## AgAlTe2 [I-42d]
HSE results
calculated E_g (direct): 2.09 eV
crystal density: 5.26 g/cc
energy relative to competing phases: -68 meV/atom
observed: band gap 2.27 eV (chalcopyrite, direct)

## InS [P63/mmc]
HSE results
calculated E_g (direct): 1.59 eV
observed: InS (orthorhombic, Pnnm): smallest direct gap 2.58 eV (single crystal, 10 K, optical absorption)

## Cu2ZnGeTe2S2 [Fmm2, #42]
HSE results
calculated E_g (direct): 0.46 eV
calculated energy gap including spin-orbit interaction: 0.41 eV

## Na4PbO4 [Cmcm]
HSE results
calculated E_g (direct): 2.88 eV

## ZrTaO4 [C2/m]
HSE results
calculated E_g (direct): 1.17 eV
crystal density: 7.63 g/cc
energy relative to competing phases: 93 meV/atom

## CuBe2GaTe4 [I-4, #82]
HSE results
calculated E_g (direct): 1.86 eV

## HgCdTe2 [P-4m2, #115]
HSE results
calculated E_g (direct): 0.72 eV

## CaV2O6 [C2/m, #12]
r²SCAN results
calculated E_g (direct): 3.23 eV

## La6BO6N3 [Cmc21, #36]
HSE results
calculated E_g (direct): 2.02 eV
calculated energy gap including spin-orbit interaction: 2.02 eV

## ErBiCl6 [Amm2]
HSE results
remark: 4f levels left out
calculated E_g (direct): 4.26 eV
calculated energy gap including spin-orbit interaction: 3.34 eV

## AgAlSiTe4 [I-4]
HSE results
calculated E_g (direct): 2.43 eV

## SnV4O12 [C2]
HSE results
calculated E_g (direct): 4.30 eV

## SiTe [Cmc21, #36]
HSE results
calculated E_g (direct): 1.06 eV

## AgGaAl4S8 [F-43m, #216]
HSE results
calculated E_g (direct): 1.23 eV

## RaSi2O5 [C2/c, #15]
HSE results
calculated E_g (direct): 6.26 eV

## Rb2TeO3 [C2/m, #12]
HSE results
calculated E_g (direct): 4.93 eV

## Cd2GeO4 [Imma, #74]
HSE results
calculated E_g (direct): 1.98 eV
calculated energy gap including spin-orbit interaction: 1.92 eV
crystal density: 6.79 g/cc
energy relative to competing phases: 111 meV/atom
observed: Cd2GeO4 (amorphous): optical gap 3.4 eV; Cd2GeO4 (olivine, Pnma): density 6.4 g/cm³ (direct density measurement)

## In3PTe3 [Pmn21, #31]
HSE results
calculated E_g (direct): 0.58 eV

## Cd(SH)I [P63mc, #186]
r²SCAN+rVV10 results
calculated E_g (direct): 2.61 eV

## kesterite Cu2ZnGeTe4
HSE results
calculated E_g (direct): 0.76 eV

## AlSiCN [Pmc21, #26]
r²SCAN results
calculated E_g (direct): 3.67 eV

## SrCeO3 [Pnma, #62]
HSEsol results
calculated E_g (direct): 4.33 eV
crystal density: 5.96 g/cc
energy relative to competing phases: 30 meV/atom
observed: density 5.81 g/cm³ (orthorhombic perovskite, 298 K, theoretical density from lattice parameters, X-ray diffraction)

## CaLaFeTaO6 [Pc, #7]
r²SCAN+U results
calculated E_g (direct): 2.58 eV
calculated energy gap including spin-orbit interaction: 2.47 eV

## ZrGeTe4 [Cmc21, #36]
HSE results
calculated E_g (direct): 0.76 eV

## La3AlTe6 [Cmc21, #36]
HSE06+D3 results
calculated E_g (direct): 1.76 eV
crystal density: 5.94 g/cc
energy relative to competing phases: 57 meV/atom

## Zn2SnGeP4 [I-4, #82]
HSE results
calculated E_g (direct): 2.06 eV

## Ca2SnO4 [Cmce, #64]
HSE results
calculated E_g (direct): 4.82 eV
crystal density: 4.61 g/cc
energy relative to competing phases: 74 meV/atom
observed: Ca2SnO4 (Pbam): band gap 5.05 eV

## PrInO3 [Pnma, #62]
HSE results
remark: 4f levels left out
calculated E_g (direct): 4.22 eV
calculated energy gap including spin-orbit interaction: 4.22 eV

## Ag2MgSnTe4 [I-42m, #121]
HSE results
calculated E_g (direct): 0.84 eV
calculated energy gap including spin-orbit interaction: 0.61 eV

## Zr3N4 [Cmcm, #63]
r²SCAN results
calculated E_g (direct): 0.46 eV
observed: Zr3N4 (cubic Th3P4 type, I-43d): band gap 1.6 eV (direct; spectroscopy combined with theory, soft X-ray spectroscopy)

## geikielite (MgTiO3)
HSE06+D3 results
calculated E_g (direct): 5.44 eV
crystal density: 4.03 g/cc
energy relative to competing phases: -32 meV/atom
observed: band gap 3.7 eV (298 K), density 3.91 g/cm³ (single crystal, synthetic crystals, specific gravity)

## KNbSI4 [C2]
HSE results
calculated E_g (direct): 1.94 eV
crystal density: 3.87 g/cc
energy relative to competing phases: 44 meV/atom